Calculated properties

Calculations on a (10-10)-oriented surface of K<sub>2</sub>HF (R-3m, rhombohedral) (6.7 Å film) with mBEEF (remark: doubtful: it includes the strain energy of another functional's geometry) yield a surface energy of 0.49 J/m². Calculations on Gd<sub>3</sub>Ag<sub>3</sub>SiGe<sub>2</sub> (P-6, hexagonal) with DFT-HSE06 yield a net moment of 2.35 μB per atom. With MS1, we obtain for O substituting for N in Ba3CrN3 (P63/m) (1 in 12) (remark: doubtful: it includes the strain energy of another functional's geometry) a substitution energy of -2.78 eV. With r2SCAN+rVV10, we obtain for Ga<sub>Al</sub> in CsCl-type PdAl (1 in 16) a density of states within about 0.4 eV of the Fermi level of 0.324 states/eV per atom. With r2SCAN+rVV10, we obtain for MgV2O4 (R3m) a density of states within about 0.4 eV of the Fermi level of 0.332 states/eV per atom, a spin polarisation near the Fermi level of 99.97 % and a largest spin moment on one atom of 1.631 μB. In the lab, MgV2O4 (tetragonally distorted spinel, I-4m2) shows an ordered moment of 0.47 μB (for V, neutron diffraction). With DFT-HSE06, we obtain for Sb<sub>Sn</sub> (site 2 of 3) in Ir<sub>5</sub>Sn<sub>7</sub> (I4mm, tetragonal) (1 in 21) a density of states within about 0.4 eV of the Fermi level of 0.259 states/eV per atom. Calculations on Zn<sub>Ni</sub> in B2 NiMn (1 in 16) with DFT-PBEsol yield a density of states within about 0.4 eV of the Fermi level of 0.784 states/eV per atom, a spin polarisation near the Fermi level of -42.30 %, a net spin moment of the cell of 67.27 μB and a largest spin moment on one atom of 3.421 μB. With DFT-r2SCAN, we obtain for a (100)-oriented surface of Ca<sub>6</sub>ZnAl (I4/mmm, tetragonal) (10.5 Å film) a surface energy of 0.57 J/m². Calculations on a (10-10)-oriented surface of Ca<sub>3</sub>NiAl<sub>3</sub>Si<sub>2</sub> (P-62m, hexagonal) (11.8 Å film) with HISS yield a density of states within about 0.2 eV of the Fermi level of 0.475 states/eV per atom. Calculations on a film with its surfaces parallel to the (10-10) planes of La<sub>3</sub>RhNi<sub>2</sub>Sn<sub>3</sub> (about 13 Å thick (on the ordered crystal's own axes), with Y for the outermost La) with DFT-HSE06 yield a work function of 3.19 eV. With DFT-HSE06, we obtain for Sn<sub>P</sub> (site 1 of 2) in zinc diphosphide (Pna2<sub>1</sub>, orthorhombic) (1 in 16) a theoretical gap between filled and empty levels of 0.000 eV. Calculations on Bi<sub>W</sub> (next to 1 S and 5 Se) in TaW<sub>3</sub>S<sub>3</sub>Se<sub>5</sub> (P1, triclinic) (1 in 6) with rVV10 yield a density of states within about 0.4 eV of the Fermi level of 0.482 states/eV per atom. With DFT (LDA), we obtain for Vac<sub>Se</sub><sup>0</sup> (site 3 of 8) in In<sub>6</sub>SSe<sub>8</sub> (Cm, monoclinic) (45-atom cell) (remark: doubtful: the cells may differ in a second way, such as a distortion that only some of them made, so their differences needn't come from the stated change) a theoretical widest gap near the Fermi level of 0.446 eV and a theoretical gap between filled and empty levels of 0.446 eV. Calculations on a (10-10)-oriented surface of PtAu (P6<sub>3</sub>/mmc, hexagonal) (12.1 Å film) with DFT-PBEsol yield a work function of 5.61 eV. With LAK, we obtain for MnReIr8 (P4/m) a net moment of 0.36 μB per atom. With DFT-r2SCAN, we obtain for a (100)-oriented surface of Ag<sub>4</sub>Zn<sub>5</sub> (I4/mmm, tetragonal) (4.1 Å film) a work function of 4.01 eV. Calculations on FeCoPd2 (I4/mmm) with EAM (force field) yield a bulk modulus of 186 GPa. Calculations on Cd substituting for In in In2SSe2 (I41md) (1 in 12) with optPBE-vdW (remark: doubtful) yield a theoretical widest gap near the Fermi level of 1.203 eV. With PET-OMAD-S (machine-learned potential), we obtain for ZrTiVN3 (P3m1) an energy of formation of -1.65 eV per atom. Calculations on La substituting for Ba (site 2 of 2) in Ba2NiP (R3m) (1 in 14) with PBEsol+DMFT yield a largest lasting moment of a d shell in the paramagnet of 0.070 μB and a largest instantaneous moment of a d shell of 0.931 μB. Calculations on a (001)-oriented surface of CoCu<sub>2</sub> (P2/m, monoclinic) (6.2 Å film) with DFT-HSE06 (remark: doubtful: the run may have ended in a false, metastable or unconverged electronic or spin state) yield a net moment of 0.71 μB per atom. With BEEF-vdW, we obtain for Ga<sub>6</sub>Al<sub>2</sub>N<sub>5</sub>P<sub>3</sub> (Cm, monoclinic) a density of states within about 0.4 eV of the Fermi level of 0.034 states/eV per atom. Calculations on a neutral Al-on-Ga antisite in CuGa4AlO8 (F-43m) (28-atom cell, from the pure elements) with DFT-PBEsol yield a defect formation energy of -2.81 eV. Calculations on the (11-20) surface of CsCrSe2 (R-3m) (3.9 Å film) with r2SCAN+rVV10 yield a largest spin moment on one atom of 3.109 μB. With EAM (force field), we obtain for AuAg4 (I4/mmm) a shear modulus (Hill average) of 31.83 GPa, a Young's modulus (Hill average) of 87.05 GPa, an elastic constant C11 of 170.5 GPa, an elastic constant C12 of 68.11 GPa, an elastic constant C13 of 96.49 GPa and an elastic constant C33 of 126.0 GPa. With DFT-r2SCAN, we obtain for zinc peroxide (Fm-3m, cubic) a lattice constant a of 4.890 Å, a density of 5.531 g/cm³, a mean distance to the nearest neighbour of 2.117 Å and a mean distance from O to its 4 nearest neighbours of 2.117 Å. In experiments on ZnO2 (cubic, Pa-3), the density is 5.6 g/cm³ (X-ray density, Z = 4). Calculations on Al substituting for Ga (site 2 of 3) in InGa2As3 (P-4m2) (1 in 8) with r2SCAN+D4 yield a theoretical widest gap near the Fermi level of 0.660 eV and a theoretical gap between filled and empty levels of 0.660 eV. Calculations on Pb<sub>Sn</sub> in Si<sub>4</sub>Ge<sub>3</sub>Sn (C2, monoclinic) (1 in 6) with vdW-DF3-opt2 (remark: doubtful: it includes the strain energy of another functional's geometry) yield a substitution energy of 0.80 eV. With MACE-MPA-0 (machine-learned potential), we obtain for Au<sub>Ni</sub> in Mg<sub>2</sub>Ni<sub>3</sub>B (R-3m, rhombohedral) (1 in 12) a substitution energy of 0.26 eV. With DFT-r2SCAN, we obtain for a (010)-oriented surface of Ga<sub>3</sub>Al<sub>2</sub>P<sub>4</sub>Sb (Cm, monoclinic) (5.9 Å film) an electron affinity of 4.94 eV. With DFT-r2SCAN, we obtain for Cd<sub>3</sub>Zn<sub>2</sub>S<sub>2</sub>Se<sub>3</sub> (R3m, rhombohedral) a theoretical smallest direct gap of 1.105 eV. With DFT-HSE06, we obtain for WCo<sub>2</sub>Ni (I-4m2, tetragonal) a net moment of 0.74 μB per atom.